[PBEsol] V2AlC MAX phase in P63/mmc, hexagonal, Si substitutional on Al (Si(Al)), 1 in 8: substitution energy E_sub = -0.2 eV
[r2SCAN] Ge7C in P3m1, (11-20) surface, 5.7 Å film: work function φ = 4.8 eV
[r2SCAN] ordered AlAs0.25Sb0.75 in R3m, rhombohedral: volume = 28 Å³/atom
[PBE] NbMoSe4 in P-6m2, hexagonal: density of states N(E) averaged over approximately EF ± 0.4 eV = 0.396 states/eV per atom
[WC] CoCuGeSi in Pmn21, (010) surface, 11.3 Å film (remark: doubtful: it includes the strain energy of another functional's geometry): surface energy per unit area = 1.9 J m-2
[LDA] MgFe2O3 in I4/mmm, tetragonal: density of states N(E) averaged over approximately EF ± 0.2 eV = 0.329 states/eV per atom, degree of spin polarisation around EF = -99.27 %, largest atomic spin magnetic moment = 3.663 μB
[PBEsol] Ag6InSn in P4/mmm (remark: doubtful: the k-mesh, or the interpolation on it, may be too coarse): length of lattice vector a = 4.147 Å, c = 8.361 Å
[PBE+D3(BJ)] Pb3SiGe2Cl18 in R32, rhombohedral: E_f = -1.0 eV/atom
[RPBE] ScInO3(0001) surface in R-3, rhombohedral, 4.7 Å film (remark: doubtful: it includes the strain energy of another functional's geometry): surface energy per unit area = 1.1 J m-2
[SevenNet-0 (machine-learned potential)] GeC3Si6 in Cm: incompressibility = 109 GPa
[PET-MAD-S 1.6 (machine-learned potential)] zincblende GaSb in F-43m, cubic: E_f = -0.2 eV/atom; vs measured: formation enthalpy -41.9 kJ/mol
[r2SCAN] IrCoSi2(001) surface in P21, monoclinic, 9.2 Å film: surface energy per unit area = 1.6 J m-2
[HSE06] Mg6SiSnGe(100) surface in Imm2, orthorhombic, 6.9 Å film (remark: doubtful: the step to a band edge, which was taken from another method's bands, may not hold here): calculated Eg (direct) = 0.323 eV
[PW91] CoCu(11-20) surface in P-6m2, hexagonal, 6.1 Å film: surface energy per unit area = 2.3 J m-2
[PBE+D3(BJ)] W2Mo2S7Se in Pm, monoclinic, neutral W on the Mo site (W(Mo)) (next to 5 S and 1 Se), 24-atom cell: average outward relaxation of the first-neighbor shell around the defect = 0.002 Å, maximum atomic displacement in the host lattice = 0.006 Å
[PBE] Ti2AgZn(110) surface in P4/mmm, tetragonal, 6.0 Å film (remark: doubtful: it includes the strain energy of another functional's geometry): surface energy per unit area = 1.5 J m-2
[PW91] AlInPAs in Cm, monoclinic (remark: doubtful: it includes the strain energy of another functional's geometry): E_f = -0.4 eV/atom
[PBEsol] CoRu(001) surface in Cmcm, orthorhombic, 9.8 Å film: density of states N(E) averaged over approximately EF ± 0.2 eV = 1.331 states/eV per atom, degree of spin polarisation around EF = -4.69 %, largest atomic spin magnetic moment = 1.331 μB
[r2SCAN] MgGeO2(001) surface in Pnma, orthorhombic, 10.1 Å film: EA = 3.5 eV
[PBEsol] Ti3AlC in R-3m: density of states N(E) averaged over approximately EF ± 0.4 eV = 0.643 states/eV per atom
[PBEsol] MnB2MoO6 in R-3, rhombohedral: length of lattice vector a = 4.715 Å, c = 15.01 Å
[LDA] Cu(110) surface in Fm-3m, cubic, 7.5 Å film: average nearest-neighbor distance = 2.427 Å, geometric slab thickness excluding atomic radii = 6.060 Å, separation of the closest pair of atoms = 2.426 Å
[PBE] PdPt3 in Pm-3m, cubic (remark: doubtful): density of states N(E) averaged over approximately EF ± 0.4 eV = 1.561 states/eV per atom, mixing enthalpy (reference states: Pd and Pt, both in space group Fm-3m) = -23.25 meV atom⁻¹
[LDA] TaWMoAs3 in Pm: length of lattice vector a = 3.325 Å, b-axis lattice constant = 3.351 Å, c = 8.814 Å, mass density = 11.80 g/cm^3, average nearest-neighbor distance = 2.544 Å, avg. distance from As to its 6 NNs = 2.550 Å
[PBE+D3(BJ)] CdI2-type PtSe2, atomically thin sheet, 1 layer: E_f = -0.2 eV/atom
[PBE+D3] MgIn2Sb in Cm, (010) surface, 10.3 Å film: work function φ = 4.1 eV
[HSE06@PBE] InGaAlPAs2 in Cc, monoclinic: calculated bandgap = 1.7 eV
[PET-MAD-S 1.6 (machine-learned potential)] ScTaB2(100) surface in Pmn21, orthorhombic, 9.4 Å film: surface energy per unit area = 3.0 J m-2
[r2SCAN] neighborite (NaMgF3): length of lattice vector a = 5.483 Å, b-axis lattice constant = 7.622 Å, c = 5.319 Å; vs measured: a = 5.486, b = 7.66, c = 5.354 Å (250 K, diffraction, on the paper's own axes)
[r2SCAN] C54 TiGe2 in Fddd, (001) surface, 6.5 Å film: average nearest-neighbor distance = 2.648 Å, geometric slab thickness excluding atomic radii = 4.587 Å, separation of the closest pair of atoms = 2.578 Å
[PBE+D3(BJ)] B4N3P in R-3m, rhombohedral, atomically thin sheet, 5 layers: cleavage energy Ecl = 0.3 J m-2
[PW91] CuGaS2 in Pmn21, orthorhombic (remark: doubtful: it includes the strain energy of another functional's geometry): E_f = -0.5 eV/atom